{"formula": "tetragonal Ta₂Nb intermetallic", "sg": "I4/mmm, tetragonal", "xc": "DFT (r2SCAN)", "remark": "without LO-TO splitting", "ω_max(Γ) [cm^-1]": 181}
{"formula": "trigonal Hf₂Sn₃S₁₀ (hafnium tin sulfide)", "sg": "P3̄m1, trigonal", "case": "+5.4% shear strain between [11-20] and [0001]", "xc": "r2SCAN+D3(BJ)", "remark": "without LO-TO splitting", "ω_max(Γ) [cm^-1]": 366}
{"formula": "cubic Ir₇Cu intermetallic", "sg": "Fm3̄m, cubic", "xc": "DFT (PBEsol)", "remark": "without LO-TO splitting", "ω_max(Γ) [cm^-1]": 215}
{"formula": "Zr6Ti4AgPd", "sg": "I4/mmm", "xc": "DFT (r2SCAN)", "remark": "without LO-TO splitting", "ω_max(Γ) [cm^-1]": 227}
{"formula": "orthorhombic V₅Ni intermetallic", "sg": "Cmmm, orthorhombic", "case": "at 3 GPa", "xc": "DFT (r2SCAN)", "remark": "without LO-TO splitting", "ω_max(Γ) [cm^-1]": 313}
{"formula": "tetragonal SrRu₂GeAs", "sg": "I4mm, tetragonal", "xc": "DFT (PBEsol)", "remark": "without LO-TO splitting", "ω_max(Γ) [cm^-1]": 281}
{"formula": "hexagonal Au₂B (gold boride)", "sg": "P6₃/mmc, hexagonal", "xc": "DFT (PBEsol)", "remark": "without LO-TO splitting", "ω_max(Γ) [cm^-1]": 417}
{"formula": "tetragonal HfTeH₂", "sg": "I4mm, tetragonal", "xc": "DFT (PBEsol)", "remark": "without LO-TO splitting", "ω_max(Γ) [cm^-1]": 1560}
{"formula": "cubic LaFeO3", "sg": "Pm-3m", "xc": "DFT (r2SCAN)", "remark": "without LO-TO splitting", "ω_max(Γ) [cm^-1]": 624, "expt.": "LaFeO3 (Pnma): highest zone-centre phonon = 641.9 cm⁻¹ (powder, 80 K, Raman)"}
{"formula": "rhombohedral Sb₂Se₂Te", "sg": "R3̄m, rhombohedral", "case": "+3% shear strain between [11-20] and [0001]", "xc": "DFT (LDA)", "remark": "without LO-TO splitting", "ω_max(Γ) [cm^-1]": 192}
{"formula": "alpha-yttrium dicarbide", "case": "+1% biaxial strain in the (001) plane", "xc": "DFT (r2SCAN)", "remark": "without LO-TO splitting", "ω_max(Γ) [cm^-1]": 1682}
{"formula": "orthorhombic WPd₂ intermetallic", "sg": "Immm, orthorhombic", "xc": "HSEsol", "remark": "without LO-TO splitting", "ω_max(Γ) [cm^-1]": 235}
{"formula": "monoclinic Ba₂Sb₂O₅", "sg": "P2₁/c, monoclinic", "xc": "DFT (PBEsol)", "remark": "without LO-TO splitting", "ω_max(Γ) [cm^-1]": 628}
{"formula": "hexagonal ZrNi₂Cd₃ intermetallic", "sg": "P6/mmm, hexagonal", "xc": "HSE03", "remark": "without LO-TO splitting", "ω_max(Γ) [cm^-1]": 278}
{"formula": "monoclinic ordered BiSbS₀.₅Se₀.₅Te₂", "sg": "Cm, monoclinic", "xc": "rVV10", "remark": "without LO-TO splitting", "ω_max(Γ) [cm^-1]": 195}
{"formula": "hexagonal Ta₄Nb₃ intermetallic", "sg": "P6/mmm, hexagonal", "case": "-3.6% biaxial strain in the (0001) plane, other dimensions held", "xc": "hybrid DFT (HSE06)", "remark": "without LO-TO splitting", "ω_max(Γ) [cm^-1]": 362}
{"formula": "cubic Cs₂NaAlF₆", "sg": "Fm3̄m, cubic", "case": "-1% biaxial strain in the (001) plane", "xc": "hybrid DFT (HSE06)", "remark": "without LO-TO splitting", "ω_max(Γ) [cm^-1]": 527}
{"formula": "B1 indium(III) arsenide", "case": "-1.5% uniaxial strain along [110]", "xc": "PET-MAD-S 1.6 (machine-learned potential)", "remark": "without LO-TO splitting", "ω_max(Γ) [cm^-1]": 117, "expt.": "unstrained InAs (F-43m): highest zone-centre phonon = 214.8 cm⁻¹"}
{"formula": "monoclinic silver plumbite (Ag₂PbO₂)", "sg": "C2/c, monoclinic", "xc": "DFT (PBEsol)", "remark": "without LO-TO splitting", "ω_max(Γ) [cm^-1]": 481}
{"formula": "orthorhombic IrAlS (iridium aluminum sulfide)", "sg": "Pmn2₁, orthorhombic", "xc": "DFT (PBEsol)", "remark": "without LO-TO splitting", "ω_max(Γ) [cm^-1]": 448}
{"formula": "h-gallium(II) telluride", "case": "+5.4% shear strain between [11-20] and [1-100]", "xc": "r2SCAN+D3(BJ)", "remark": "without LO-TO splitting", "ω_max(Γ) [cm^-1]": 288, "expt.": "GaTe (P63/mmc): highest zone-centre phonon = 287.3 cm⁻¹ (film, 9 nm, Raman)"}
{"formula": "orthorhombic AgAuCuSbS₄", "sg": "P222, orthorhombic", "xc": "PET-MAD-S 1.6 (machine-learned potential)", "remark": "without LO-TO splitting", "ω_max(Γ) [cm^-1]": 368}
{"formula": "cubic Ba₂OsH₆ (barium osmium hydride)", "sg": "Fm3̄m, cubic", "xc": "PET-OMat-S (machine-learned potential)", "remark": "without LO-TO splitting", "ω_max(Γ) [cm^-1]": 1847}
{"formula": "InGa2BSb3P", "sg": "Cm", "case": "+2% biaxial strain in the (010) plane", "xc": "PET-OMat-S (machine-learned potential)", "remark": "without LO-TO splitting", "ω_max(Γ) [cm^-1]": 553}
{"formula": "rock-salt zinc telluride", "sg": "Fm3̄m, cubic", "xc": "PET-OMat-S (machine-learned potential)", "remark": "without LO-TO splitting", "ω_max(Γ) [cm^-1]": 42, "expt.": "ZnTe (zinc blende, F-43m): highest zone-centre phonon = 177 cm⁻¹ (single crystal, 300 K, off-resonance Raman)"}
{"formula": "cubic CoCuAl₂ intermetallic", "sg": "Fm3̄m, cubic", "xc": "PET-OMat-S (machine-learned potential)", "remark": "without LO-TO splitting", "ω_max(Γ) [cm^-1]": 312}
{"formula": "Pd5SnAs", "sg": "P4/mmm", "xc": "PET-MAD-S 1.6 (machine-learned potential)", "remark": "without LO-TO splitting", "ω_max(Γ) [cm^-1]": 224}
{"formula": "trigonal ZrMoSe₂Te₂", "sg": "P3m1, trigonal", "xc": "rVV10", "remark": "without LO-TO splitting", "ω_max(Γ) [cm^-1]": 252}
{"formula": "tetragonal ordered Ga₀.₄Al₀.₆N", "sg": "I4/mmm, tetragonal", "xc": "DFT (r2SCAN)", "remark": "without LO-TO splitting", "ω_max(Γ) [cm^-1]": 801}
{"formula": "MgAl2Se4", "sg": "R-3m", "xc": "rev-vdW-DF2", "remark": "without LO-TO splitting", "ω_max(Γ) [cm^-1]": 461}
{"formula": "foordite (tin niobate)", "xc": "DFT (r2SCAN)", "remark": "without LO-TO splitting", "ω_max(Γ) [cm^-1]": 894}
{"formula": "NbAu", "sg": "Pmma", "case": "on the lattice of NbPt", "xc": "SevenNet-0 (machine-learned potential)", "remark": "without LO-TO splitting", "ω_max(Γ) [cm^-1]": 214}